Crystal & Space group & Case & Method & Remark & Calculated bandgap [eV] & experiment \\
\hline
Br$_6$NaRb$_2$Rh & - & (10-10) surface slab, about 13 Å thick (on the ordered crystal's own axes) & MGGAC & - & 2.6 & - \\
N$_2$O$_3$Zr$_8$ & C2/m, no. 12 & - & HSE06 hybrid DFT & - & 0.0 & - \\
C$_2$NbTa & P4/nmm, no. 129 & (100) face, 6.3 Å film & r2SCAN meta-GGA & - & 0.0 & - \\
AuNiPdTi & I-4m2, no. 119 & (100) face, 7.7 Å film & HSE06 hybrid DFT & - & 0.0 & - \\
Nb$_2$W & I4/mmm, no. 139 & - & HSE03 & - & 0.0 & - \\
AsAuZr$_4$ & P4/mcc, no. 124 & (101) face, 4.2 Å film & DFT-LDA & - & 0.0 & - \\
CrS$_7$Sb$_3$Se & R3m, no. 160 & - & mBEEF & - & 0.0 & - \\
FeMn$_3$Ni$_5$Pt$_4$ & Cm, no. 8 & - & r2SCAN meta-GGA & not the ground state & 0.0 & - \\
AuCu & I41/amd & - & HSE06 hybrid DFT & - & 0.0 & - \\
Sb$_2$SnSr$_2$ & Cmc2$_1$, no. 36 & - & HSE06 hybrid DFT & - & 0.5 & - \\
B7N4P3 & Cm & sheet, 1 layer & TASK & - & 1.4 & - \\
avogadrite (potassium borofluoride) & Pnma, no. 62 & (001) face, 10.5 Å film & HSE06 hybrid DFT & - & 9.6 & - \\
CoRh$_4$V$_4$ & I4/mmm, no. 139 & - & HISS & - & 0.0 & - \\
FeNi6Al & P4/mmm & - & r2SCAN meta-GGA & - & 0.0 & - \\
Fe2Co5 & C2/m & - & HSE06 hybrid DFT & - & 0.0 & - \\
BeTe$_2$Zn & Pmc2$_1$, no. 26 & (010) face, 14.3 Å film & mTASK & - & 3.0 & - \\
silicon monoselenide (SiSe) & Cmc2$_1$, no. 36 & 2D form, 1 layer & MVS & - & 1.0 & - \\
Sc4Pt2AgZn & R-3m & - & HSE06 hybrid DFT & - & 0.0 & - \\
diyttrium triselenide (Y$_2$Se$_3$) & Fddd, no. 70 & (001) face, 18.1 Å film & HSE06 hybrid DFT & - & 2.3 & - \\
BaGa$_2$Mg$_5$ & Immm, no. 71 & (010) face, 12.2 Å film & HSE12 & - & 0.0 & - \\
CoCuTi$_6$ & I4/mmm, no. 139 & (100) face, 6.3 Å film & GGA-PBEsol & - & 0.0 & - \\
Cu2SbTe3 & Cc & - & HSE06 hybrid DFT & - & 0.0 & - \\
MnReAl & I4mm & - & HSE06 hybrid DFT & - & 0.0 & - \\
magnesium molybdate (MgMoO$_4$) & C2/c, no. 15 & - & HSE06+D3 & - & 4.7 & MgMoO4 (C2/m): band gap 4.97 eV (single crystal, optical absorption edge) \\
Zr4Zn2O & P-1 & - & HSE12s & - & 0.0 & - \\
NiPt$_3$Si$_4$Ta$_4$ & P-43m, no. 215 & - & GGA-PBEsol & - & 0.0 & - \\
Ag$_3$Al$_4$Ni$_5$Ti$_4$ & P-43m, no. 215 & - & r2SCAN meta-GGA & - & 0.0 & - \\
HfTi2Zn3 & P4/mmm & - & MS-B86bl & - & 0.0 & - \\
In2Po5 & C2/m & - & DFT-LDA & doubtful: the gap is so narrow that the bands may be crossed or inverted & 0.0 & - \\
LaPdSb2 & P4/nmm & - & HSEsol & - & 0.0 & - \\
calcium carbonate-IIIb & - & (100) face, 8.7 Å film & GGA-PBEsol & - & 4.5 & - \\
B$_2$Fe$_2$La$_3$N$_3$ & I4/mmm, no. 139 & (100) face, 3.6 Å film & HSE06 hybrid DFT & - & 0.0 & - \\